First-principles data

At the GGA-PBEsol level, Zn3CoN (P4/mmm) (-1% uniaxial strain along [001]) shows an atomic volume of 12 Å³/atom.

According to r²SCAN+D3(BJ), AgHg2InS4 (I-42m) has an atomic volume of 25 Å³/atom.

At the GGA-PBEsol level, CdTe (R3m) shows an atomic volume of 34 Å³/atom. When CdTe (F-43m) is measured, the volume is 34.01 Å³/atom (diffraction).

According to r²SCAN+rVV10, MoNi4 (I4/m) has an atomic volume of 11 Å³/atom. In experiments on it, the volume is 11.66 Å³/atom (diffraction).

According to r²SCAN+D3(BJ), ordered In0.4Al0.6P0.8Sb0.2 (R3m) ((11-20) biaxial strain, ε = +1%) has an atomic volume of 24 Å³/atom.

At the MACE-MPA-0 (machine-learned potential) level, La3Y3Au4Zn2 (I4/mmm) shows an atomic volume of 25 Å³/atom.

According to AM05, ordered Ga0.8Al0.2P0.8As0.2 (I-4m2) has an atomic volume of 21 Å³/atom.

According to PBEsol+D3(BJ), SrB2C2 (I4/mcm) has an atomic volume of 11 Å³/atom.